Simulation summary

DFT-r2SCAN predicts that Ho1 K3 O3 (C2/m, monoclinic) has a volume of 21 Å3/atom. r2SCAN+rVV10 gives Ra2BaPtPo2 (P-3m1) a volume of 43 Å3/atom. DFT-PBE gives disilver telluride (Ag2Te) (P212121, orthorhombic) a volume of 24 Å3/atom. Measurements on Ag2Te (P21/c) find a volume of 22.56 Å³/atom (297 K, diffraction). DFT-PBE gives F6 In1 K3 (P21/c, monoclinic) a volume of 19 Å3/atom. When F6 In1 K3 (Fd-3) is measured, the volume is 17.36 Å³/atom (diffraction). r2SCAN+rVV10 predicts that As1 H3 O4 (P1, triclinic) (spin polarization neglected) has a volume of 9 Å3/atom. DFT-r2SCAN predicts that Cr1 O5 Os1 Sr2 (I4mm, tetragonal) has a volume of 13 Å3/atom. DFT-r2SCAN predicts that Y3Al (Pm-3m) has a volume of 28 Å3/atom. DFT-r2SCAN predicts that Ba1 Bi1 Cs1 (P4/nmm, tetragonal) has a volume of 56 Å3/atom. DFT-r2SCAN gives B2 Ni2 Y1 (C2/c, monoclinic) (spin polarization neglected) a volume of 12 Å3/atom. DFT-r2SCAN predicts that Li4P4O8N4H4·4H2O (P-1, triclinic) has a volume of 10 Å3/atom. rev-vdW-DF2 gives gamma-palladous chloride (P21/c, monoclinic) a volume of 22 Å3/atom. Experimentally, PdCl2 (Pnnm) has a volume of 23.33 Å³/atom (diffraction). DFT-r2SCAN gives Co2 Ga1 Mn5 (Pmn21, orthorhombic) a volume of 13 Å3/atom.